Simulation summary

We ran PBEsol on orthorhombic Cs<sub>2</sub>PdF<sub>3</sub>Br (Amm2) (-1.5% biaxial strain parallel to (001)) and found that its average volume per atom is 25.3 A^3/atom. We ran r2SCAN-L on hexagonal CaPdO<sub>3</sub> (P6<sub>3</sub>/mmc) (under an applied pressure of 4 GPa) and found that its average volume per atom is 12.3 A^3/atom. We ran PBEsol on monoclinic Pb<sub>2</sub>SiGe<sub>2</sub> (Cm) (-1% [100] uniaxial strain) and found that its average volume per atom is 28.3 A^3/atom. We ran PBE+U on orthorhombic EuTmCuS<sub>3</sub> (Cmcm) and found that its average volume per atom is 21.3 A^3/atom. We ran PBEsol on cubic SrCuTiH<sub>6</sub> (F-43m) and found that its average volume per atom is 11.3 A^3/atom. Experiment gives GeBi2Te4 (R-3m) a volume of 29.61 Å³/atom (diffraction). We ran PBEsol on tetragonal GeBi<sub>2</sub>Te<sub>4</sub> (I-4m2) and found that its average volume per atom is 32.4 A^3/atom. When monoclinic HfH<sub>2</sub>S<sub>2</sub> (C2/m) is calculated with rev-vdW-DF2, the average volume per atom is 19.2 A^3/atom. When unstrained Bi2O3 (P-421c) is measured, the volume is 16.91 Å³/atom (diffraction). We ran PBEsol on tetragonal bismuth oxide (P-42<sub>1</sub>c) (+0.5% [110] uniaxial strain) and found that its average volume per atom is 16.8 A^3/atom.